Simulation summary

Measurements on KPb2Br5 (P21/c) find an optical gap of 3.46 eV (monoclinic, optical absorption edge). With HSE, we obtain for KPb2Br5 [P21/c] a calculated energy gap of 3.90 eV. With r²SCAN, we obtain for Ta3WMo8 [Immm] a calculated energy gap of 0.00 eV. Calculations on Zn₃Cu₈Ca [P3m1] with r²SCAN yield a calculated energy gap of 0.00 eV. With HSE, we obtain for SnTlRbI₄ [I4mm] a calculated energy gap of 1.13 eV. Calculations on ordered Hf₀.₂₅Ti₀.₇₅Si [Pm] with r²SCAN yield a calculated energy gap of 0.00 eV. Calculations on Sc₆Ge₂TeS₃ [C2/m] with HSE yield a calculated energy gap of 0.00 eV. Calculations on Pa₂In₂S₅ [Cmce] with r2SCAN+rVV10 yield a calculated energy gap of 0.00 eV. Calculations on Ag(C₆H₆N₄)(PF₆) [P1̄] with r2SCAN+rVV10 yield a calculated energy gap of 3.67 eV. Calculations on C₃₂H₂₄N₂O₁₄Rh₂ [P1̄] with HSE yield a calculated energy gap of 2.09 eV. Calculations on C₁₆H₁₅N₃O [P2₁] with r2SCAN+rVV10 yield a calculated energy gap of 3.31 eV. With HSE, we obtain for TcCdO₄Br [C2/m] a calculated energy gap of 2.84 eV. Calculations on La₄AsNSe₂ [P2/m] with HSE yield a calculated energy gap of 0.00 eV. As measured, GaSb (zincblende, F-43m) has a band gap of 0.7 eV (300 K). Calculations on gallium antimonide [P4₂/mnm] with r2SCAN+rVV10 yield a calculated energy gap of 0.39 eV. Calculations on Na4Mn3TiS8 [R-3m] with HSE yield a calculated energy gap of 0.00 eV. With HSE, we obtain for NpPtCsO₆ [Imma] a calculated energy gap of 0.00 eV. With r²SCAN, we obtain for Ag₂OF [Imma] a calculated energy gap of 0.00 eV. With HSE, we obtain for ZnMg₂Te₃ [Cc] a calculated energy gap of 2.93 eV. With r2SCAN+rVV10, we obtain for NbTl₂RbO₄ [Pmn2₁] a calculated energy gap of 2.28 eV. With r²SCAN, we obtain for Sc₆As₂Te₃Se [C2/m] a calculated energy gap of 0.00 eV. With GW (G0W0@r2SCAN), we obtain for FeMgF₄ [Cmmm] a calculated energy gap of 5.81 eV. With r²SCAN, we obtain for Li4RhTiO6 [C2] a calculated energy gap of 0.25 eV. Calculations on ZnPd₈P₂ [C2/m] with r²SCAN yield a calculated energy gap of 0.00 eV. With r²SCAN, we obtain for Cu₃Ta₂Ge [P6₃/mmc] a calculated energy gap of 0.00 eV. Calculations on CuPt₂Rh [R3̄m] with HSE yield a calculated energy gap of 0.00 eV.